First-principles data

Within DFT (r2SCAN), Er<sub>2</sub>CBi (P6<sub>3</sub>/mmc, No. 194) is found to have a density of 10.55 g/cm³, an energy above competing phases of 9 meV/atom and a states at Fermi level of 0.25 per eV per atom.
Within r2SCAN+rVV10, Sr<sub>4</sub>Sn<sub>2</sub>Se<sub>9</sub> (Pbam, No. 55) is found to have a magnetic moment of 0.00 μB per atom.
Cu12OsO4(PO4)3 (P1) was studied in DFT (r2SCAN), where its density equals 5.91 g/cm³, its energy above competing phases equals 142 meV/atom and its cohesive energy equals 4.52 eV/atom.
Within DFT (r2SCAN), CaAl<sub>12</sub> (I4/mmm, No. 139) is found to have a magnetic moment of 0.00 μB per atom.
the Pb<sub>3</sub>Ti<sub>2</sub>O<sub>7</sub>(001) surface (I4/mmm, No. 139) was studied in r2SCAN+rVV10 (remark: the crystal distorts in a learned potential), where its semilocal electron affinity equals 3.02 eV and its semilocal ionisation energy equals 4.78 eV.
Within r2SCAN+U, Na<sub>12</sub>Co<sub>4</sub>SiO<sub>4</sub>(CO<sub>3</sub>)<sub>4</sub>(PO<sub>4</sub>)<sub>3</sub> (P1, No. 1) is found to have a calculated band gap of 0.95 eV.
the BiZr<sub>4</sub>Te<sub>3</sub>(10-11) surface (P-6m2, No. 187) was studied in r2SCAN+D4, where its surface energy equals 0.75 J/m².
TaMn (Pm-3m) was studied in DFT (r2SCAN), where its density equals 13.87 g/cm³, its energy above competing phases equals -50 meV/atom, its cohesive energy equals 5.72 eV/atom and its states at Fermi level equals 0.22 per eV per atom.
Within DFT (r2SCAN), Cr23C6-type Co<sub>23</sub>B<sub>6</sub> is found to have a volume of 9.6 Å³ per atom. Measurements on it find a volume of 9.87 Å³/atom (diffraction).
TiNb (Cmmm) was studied in DFT (r2SCAN), where its magnetic moment equals 0.57 μB per atom.
CaPt<sub>4</sub>Ga<sub>2</sub> (P4<sub>2</sub>/mnm, No. 136) was studied in DFT (r2SCAN), where its shear modulus equals 52 GPa and its Young's modulus equals 142 GPa.
Ag<sub>2</sub>PbHgSeS<sub>3</sub> (Cm, No. 8) was studied in r2SCAN+rVV10, where its magnetic moment equals 0.00 μB per atom.